First-principles data

r2SCAN+rVV10 gives Ca4H5N (Immm, #71) a V/N of 15 Å^3/atom.
r2SCAN gives Mn6SiB2 (Immm) a V/N of 10 Å^3/atom.
r2SCAN gives BiPdY (P63/mmc, #194) (no spin) a V/N of 24 Å^3/atom.
r2SCAN gives Ti2CoNi (Fm-3m) a V/N of 13 Å^3/atom.
r2SCAN predicts that Co2GeP (P21/c, #14) has a V/N of 12 Å^3/atom.
r2SCAN predicts that FeGeHf (P-62m, #189) has a V/N of 16 Å^3/atom.
r2SCAN predicts that Se4SiTh5 (Immm, #71) has a V/N of 27 Å^3/atom.
r2SCAN predicts that Al4CdP4Se (R3m, #160) has a V/N of 22 Å^3/atom.
r2SCAN+rVV10 gives AuLiMgSn (F-43m, #216) a V/N of 18 Å^3/atom. When it is measured, the volume is 16.89 Å³/atom (diffraction).
revTPSS predicts that Mg3Ni (P42/mnm, #136) has a V/N of 19 Å^3/atom.
r2SCAN gives CdAl4As4S (R3m) a V/N of 23 Å^3/atom.
r2SCAN+rVV10 predicts that Ba3BiO6 (P21/c) has a V/N of 18 Å^3/atom.
PBEsol predicts that FeNdSi (P4/nmm, #129) has a V/N of 18 Å^3/atom.
r2SCAN predicts that cubic K3Sb has a V/N of 38 Å^3/atom. In experiments on it, the volume is 38.29 Å³/atom (diffraction).
r2SCAN+U predicts that CuFeO6Pb2Sr2 (Pnc2, #30) has a V/N of 16 Å^3/atom. As measured, it has a volume of 15.34 Å³/atom (diffraction).
r2SCAN gives CaGe2La (Amm2, #38) a V/N of 26 Å^3/atom.